First-principles data

| Formula | Space group | System | Method | Remark | Result | experiment |
|---|---|---|---|---|---|---|
| CdLiCsO2 | C2/m | - | N12 | - | electron effective mass m* 0.34 m_0 | - |
| CrSi2 (chromium disilicide) | Fddd | ε_biax = +1% in the (001) plane | rev-vdW-DF2 | - | energy relative to the unstrained structure 2.125 meV per atom; mean in-plane stress (negative in compression) 2.828 GPa | - |
| ordered Na0.5Li1.5O | P-4m2 | - | PBEsol | - | electron effective mass m* 0.55 m_0 | - |
| ordered Mg0.5Cd0.5SnO3 | Pm | - | HSE06 | - | ΔH_f -1.75 eV atom⁻¹ | - |
| ordered Mg0.25Cd0.25Hg0.25Zn0.25O | Cm | - | r2SCAN | - | atomic volume 14.1 Å³/atom | - |
| CdB | R-3m | at the lattice parameters of MgB | r2SCAN | - | product of resistivity and electron mean free path in the ab plane 8.919 10⁻¹⁶ Ω m²; ρ × λ parallel to the c axis 10.86 10⁻¹⁶ Ω m² | - |
| SnSr4Se5 | R-3m | - | PBEsol | - | elastic constant C13 34.30 GPa; elastic constant C33 74.52 GPa; elastic constant C44 39.22 GPa; isotropic Poisson ratio (VRH) 0.248; longitudinal acoustic velocity (polycrystalline average) 4.162 km/s; speed of sound (shear waves, polycrystal) 2.408 km/s | - |
| ordered Cd0.25Hg0.25Zn0.5Se0.75Te0.25 | P1 | - | PBE0 | - | speed of sound (shear waves, polycrystal) 1.863 km/s; Debye temperature Θ_D from the average sound velocity 206.3 K | - |
| LaYSi2 | Amm2 | - | r2SCAN | - | ΔH_f -0.82 eV atom⁻¹ | - |
| GaCo | P213 | - | r2SCAN+rVV10 | - | atomic volume 12.1 Å³/atom | GaCo (Pm-3m): volume 11.98 Å³/atom (diffraction) |
| BaSiN2 | I-42d | - | r2SCAN | without LO-TO splitting | maximum zone-center phonon frequency (no LO-TO splitting) 996 cm⁻¹ | - |
| LaIrSiN | P4/nmm | - | r2SCAN | - | intrinsic resistivity at 300 K 36.5 micro-ohm cm | - |